DFT results

MgHfO3 (R-3) by r²SCAN → bulk modulus B 161 GPa
Hf4CN3 (R-3m), (01-18) surface by r²SCAN → ΔE_O* (r2SCAN) -1.59 eV
MnSeO4 (Pnma) by r2SCAN+U+rVV10 → largest local moment 4.18 Bohr magnetons, volume magnetization μ<sub>0M</sub> 0.00 T, energy gain of the FM state over the most stable alternative spin configuration -12 meV per magnetic atom [experiment: ordered moment 4.95 μB (β, ZnSO4 type, for Mn, 5 K, neutron diffraction)]
Pr2Mo3O12 (C2/c) by r²SCAN → G 32 GPa, Young modulus 83 GPa
M-type yttrium tantalate by HSE → computed bandgap energy 5.7 eV [experiment: band gap 5.0 eV (transmittance)]
Mg<sub>8</sub>V<sub>5</sub>O<sub>16</sub> (P1) by r²SCAN → ρ<sub>calc</sub> 4.00 g/cm^3, energy above the convex hull of competing phases 43 meV atom⁻¹, cohesion energy 5.65 eV per atom
Y<sub>6</sub>In<sub>2</sub>N(110) slab (Fm-3m) by r²SCAN → WF 3.2 eV
Ca<sub>7</sub>TiSn<sub>4</sub>Se<sub>16</sub> (C2/m) by HSEsol → heat of formation -1.4 eV per atom